Computed values

Sr2AsBr [R-3m] by LDA → mean atomic volume 30.3 Å³/atom
VO2 [Cmcm], +1.5% biaxial strain in the (001) plane by r2SCAN → mean atomic volume 11.9 Å³/atom [experiment: unstrained VO2 (P21/c): volume = 9.79 Å³/atom (diffraction)]
ScHf5 [No. 8], at 1 GPa by MACE-MPA-0 (machine-learned potential) → mean atomic volume 22.3 Å³/atom
MnPd3Zn4 [P4/mmm], -1% biaxial strain in the (001) plane by MACE-MPA-0 (machine-learned potential) → mean atomic volume 14.3 Å³/atom
Ni3Te4 [No. 12], at 4.5 GPa by PBEsol → mean atomic volume 18.8 Å³/atom
Co2AlSn2 [No. 164], +2% biaxial strain in the (10-10) plane by r2SCAN+rVV10 → mean atomic volume 16.1 Å³/atom
LaYNi2Ge4 [Amm2], +1.5% biaxial strain in the (001) plane by r2SCAN → mean atomic volume 18.7 Å³/atom
CsVAs2O7 [No. 5], +3% biaxial strain in the (010) plane by PBEsol → mean atomic volume 19.6 Å³/atom